First-principles data

| crystal | symmetry | case | theory | remark | result | expt. |
|---|---|---|---|---|---|---|
| tetragonal F2 Nb1 Se1 | P4/mmm | - | GGA-PBEsol | - | ΔE_f -1.95 eV per atom | - |
| Hg2SSe | R3m | on the lattice of Cd2SSe | GGA-PBE | without LO-TO splitting | maximum zone-center phonon frequency (no LO-TO splitting) 236 1/cm | - |
| CuCo2O4 | R3m | +1% uniaxial strain along [0001] | MACE-MPA-0 (machine-learned potential) | - | total energy per atom referenced to zero strain 0.530 meV/atom; uniaxial stress (tension positive) 1.703 GPa | - |
| CsCl-type AgMg | - | - | r²SCAN | - | C44 55.52 GPa; Hill-averaged Poisson ratio 0.310; polycrystalline P-wave velocity 4.317 km s⁻¹; shear sound speed (polycrystalline) 2.265 km s⁻¹; θ_D from elastic constants 288.2 K | C44 = 47.5 GPa (at 300 K, by ultrasonic pulse-echo, on a single crystal) |